With DFT-PBEsol, we obtain for V2WO8 (P1) (P1 order with 75% unlike pairs) a ΔH_f of -2.28 eV atom⁻¹.
Calculations on Zr2Se5S (Pm) with GAM yield an electron effective mass of 0.43 m₀.
With DFT-r2SCAN, we obtain for SrO2 (I4/mmm) (at 12 GPa) an electron effective mass of 0.56 m₀.
Calculations on Mn2Rh5Cu (I4/mmm) (at 16 GPa) with DFT-r2SCAN (remark: not the ground state) yield a computed band-gap energy of 0.00 eV.
Calculations on Ti2SnPtS8 (P3m1) with DFT (LDA) (remark: doubtful: it includes the strain energy of another functional's geometry) yield a ΔH_f of -0.96 eV atom⁻¹.
With DFT-HSE06, we obtain for Ca3Ta2O3S4 (P63) a computed band-gap energy of 0.00 eV.
With DFT-r2SCAN, we obtain for Fe2Pd3Ni (C2/m) a DOS near E_F (about ±0.2 eV) of 0.797 states/eV per atom, a spin polarization P close to the Fermi level of -67.55 % and a largest atomic spin magnetic moment of 3.310 Bohr magnetons.
With r2SCAN+D3(BJ), we obtain for VSn2S6 (C2/m) a ΔH_f of -0.69 eV atom⁻¹.
Calculations on SrMg2Hg6 (Immm) (+2.4% biaxial strain in the (001) plane) with DFT-HSE06 yield a computed band-gap energy of 0.00 eV.
Calculations on BiS2 (C2/m) with HSE06+D3 yield a computed band-gap energy of 1.91 eV. Experiment gives BiS2 (monoclinic high-pressure phase, C2/m) a band gap of 1.1 eV (powder, UV-Vis-NIR spectroscopy).
Calculations on Co8Fe4SnSi3 (Pm-3m) with WC yield a net magnetization of 1.32 μB/atom.
Calculations on CSe2 (P42/mnm) (at 1 GPa) with PBEsol+D3(BJ) (remark: doubtful: it includes the strain energy of another functional's geometry) yield a ΔH relative to R-3c of 18.68 meV atom⁻¹.
With DFT-HSE06, we obtain for Fe (Fm-3m) (+1.5% uniaxial strain along [111]) (remark: doubtful) a largest atomic spin magnetic moment of 2.752 Bohr magnetons. In the lab, unstrained Fe (γ (fcc)) shows an ordered moment of 0.7 μB (for Fe, precipitates in fcc copper, 1.5-4.6 K, neutron diffraction).
With DFT-PBEsol, we obtain for LiMnBi (P4/nmm) (on the lattice of LiMnSb) a DOS near E_F (about ±0.2 eV) of 0.709 states/eV per atom, a spin polarization P close to the Fermi level of -33.80 %, a largest atomic spin magnetic moment of 3.641 Bohr magnetons and a m_L (most magnetic element) of 0.096 Bohr magnetons.
Calculations on ZnAu2Ga (P63/mmc) (at 7.5 GPa) with DFT-r2SCAN yield a mean atomic volume of 16.5 Å³ per atom.
With EAM (force field), we obtain for Ag6Pd (R-3) (remark: without LO-TO splitting) a top zone-centre optical mode of 169 cm-1.
Calculations on Sn3S (Pmm2) (+3% biaxial strain in the (001) plane) with PET-OMAD-S (machine-learned potential) yield a mean atomic volume of 26.6 Å³ per atom.
With HISS, we obtain for MnFe2Co4Pt2 (P3m1) (+2% biaxial strain in the (0001) plane, other dimensions held) (remark: doubtful: the cells may be in different spin or electronic states, so their differences needn't come from the stated change) a net magnetization of 2.16 μB/atom.
Calculations on TaTiSe4 (P2/m) with HSE06+D3(BJ) yield a DOS near E_F (about ±0.2 eV) of 0.269 states/eV per atom.
Calculations on La2OSeF2 (R-3m) (at 4 GPa) with DFT-PBEsol yield a hole effective mass m_h* harmonically averaged over directions of 1.177 m₀.
With DFT-r2SCAN, we obtain for TiMoCN (R3m) (on the lattice of ZrMoCN) a DOS near E_F (about ±0.2 eV) of 0.442 states/eV per atom and a ⟨v_F⟩ of 4.478 10⁵ m/s.
Calculations on NbSi2 (Cmcm) with DFT-PBEsol yield a mean atomic volume of 14.8 Å³ per atom. In experiments on NbSi2 (P6222), the volume is 14.60 Å³/atom (diffraction).
Calculations on TlNiAlF6 (P312) (+2.4% biaxial strain in the (0001) plane) with PBEsol+U yield a computed band-gap energy of 4.25 eV.
Calculations on FePt3Ni12 (P4/mmm) (at 6 GPa) with DFT-PBEsol yield a net magnetization of 0.71 μB/atom.